compound & space group & functional & volume [Å³/atom] & expt. \\
\hline
rhombohedral Zn2Au4YMg & #166 & r2SCAN & 18 & - \\
Cd2GeSiP4 & I-4 & MACE-MPA-0+D3(BJ) (machine-learned potential) & 22 & - \\
tetragonal ordered BaSe0.5Te0.5 & #123 & HSE06 & 40 & - \\
MgAl2S4 & I-42m & TM & 21 & MgAl2S4 (Pnma): volume 19.10 Å³/atom (diffraction) \\
orthorhombic ordered Cs0.25Rb0.75AuO & #44 & HSE06 & 25 & - \\
rhombohedral ordered Ga0.75Al0.25N & #160 & r2SCAN+D4 & 11 & - \\
tetragonal Bi2CuY & #129 & PET-MAD-S 1.6 (machine-learned potential) & 25 & - \\
monoclinic Zn2SnRb2Te4 & #12 & HSE06 & 35 & - \\